Calculated properties

With PET-MAD-S 1.6 (machine-learned potential), we obtain for trigonal NbWHfC$_{3}$ (space group P$\bar{3}$m1, trigonal) (at a pressure of 15 GPa) an atomic volume of 10.7 Å³ per atom.
Calculations on monoclinic RePtSe$_{4}$ (space group P2/m, monoclinic) with optB88-vdW yield an atomic volume of 21.9 Å³ per atom.
Calculations on hexagonal WSSe (space group P$\bar{6}$m2, hexagonal) with optB88-vdW yield an atomic volume of 19.8 Å³ per atom.
With MACE-MPA-0+D3(BJ) (machine-learned potential), we obtain for rock-salt NaF (space group Fm-3m) an atomic volume of 12.6 Å³ per atom. As measured, it has a volume of 12.44 Å³/atom (303 K, diffraction).
With WC, we obtain for tetragonal AlCuNiRu (space group P4mm, tetragonal) (uniaxial [001] strain of +1%) an atomic volume of 12.2 Å³ per atom.
Calculations on HfCuAl (space group F-43m) with GGA-PBEsol yield an atomic volume of 17.3 Å³ per atom.
With MEAM (force field), we obtain for monoclinic PdCo$_{3}$ (space group C2/m, monoclinic) (ε$_{biax}$ = -1.5% in the (001) plane) an atomic volume of 12.0 Å³ per atom.
Calculations on rhombohedral AlSc$_{4}$N$_{5}$ (space group R$\bar{3}$m, rhombohedral) (ε$_{biax}$ = +2.4% in the (0001) plane) with PET-OMAD-S (machine-learned potential) yield an atomic volume of 11.0 Å³ per atom.
Calculations on NiAs-type AlAs (space group P63/mmc) with PET-OMat-S (machine-learned potential) yield an atomic volume of 18.7 Å³ per atom. In experiments on AlAs (F-43m), the volume is 22.67 Å³/atom (diffraction).
Calculations on HgMn5Se2Te4 (space group P3m1) with GGA-PBEsol yield an atomic volume of 29.2 Å³ per atom.
Calculations on rhombohedral ZnCd$_{4}$S$_{3}$Se$_{2}$ (space group R3m, rhombohedral) (ε$_{biax}$ = +1.6% in the (0001) plane) with Stillinger-Weber (force field) yield an atomic volume of 25.4 Å³ per atom.
Calculations on α-BeCl2 (space group Ibam) with DFT-LDA yield an atomic volume of 20.1 Å³ per atom. As measured, BeCl2 (Ibam) has a volume of 22.58 Å³/atom (diffraction).
With r²SCAN, we obtain for tetragonal Rh$_{3}$Pt$_{5}$ (space group I4/mmm, tetragonal) (ε$_{biax}$ = -0.5% in the (001) plane) an atomic volume of 14.6 Å³ per atom.
With GGA-PBE, we obtain for orthorhombic SnGe$_{7}$ (space group Pmm2, orthorhombic) an atomic volume of 25.7 Å³ per atom.
Calculations on Co2AlSi2 (space group P-3m1) with GGA-PBEsol yield an atomic volume of 12.0 Å³ per atom.
With PW91, we obtain for orthorhombic TiGeO$_{4}$ (space group Cmmm, orthorhombic) (ε$_{biax}$ = -2% in the (100) plane) an atomic volume of 9.9 Å³ per atom.
With MACE-MPA-0+D3(BJ) (machine-learned potential), we obtain for rutile SnO$_{2}$ (ε$_{biax}$ = -1% in the (001) plane) an atomic volume of 12.2 Å³ per atom. In the lab, unstrained SnO2 (P42/mnm) shows a volume of 11.91 Å³/atom (diffraction).
Calculations on tetragonal Zr$_{2}$Si (space group I4/mcm, tetragonal) with PET-OMat-S (machine-learned potential) yield an atomic volume of 19.5 Å³ per atom. When Zr2Si (I4/mcm) is measured, the volume is 19.29 Å³/atom (diffraction).
Calculations on rhombohedral Sn$_{3}$PbS$_{4}$ (space group R$\bar{3}$m, rhombohedral) with CHGNet 0.3.0 (machine-learned potential) yield an atomic volume of 25.5 Å³ per atom.
Calculations on δ-WN (ε$_{biax}$ = -1.5% in the (0001) plane) with r²SCAN yield an atomic volume of 10.0 Å³ per atom. Experimentally, unstrained WN (P-6m2) has a volume of 10.23 Å³/atom (diffraction).
With revPBE, we obtain for hexagonal Bi$_{3}$La$_{5}$ (space group P6$_{3}$/mcm, hexagonal) an atomic volume of 35.8 Å³ per atom.
With GGA-PBEsol, we obtain for RuPdNi2Si4 (space group Pm) an atomic volume of 12.9 Å³ per atom.
With DFT-LDA, we obtain for trigonal SnCa$_{3}$I$_{8}$ (space group P3m1, trigonal) an atomic volume of 37.7 Å³ per atom.
With vdW-DF-cx, we obtain for tetragonal Nb$_{2}$Se$_{5}$ (space group I4/mmm, tetragonal) an atomic volume of 39.4 Å³ per atom.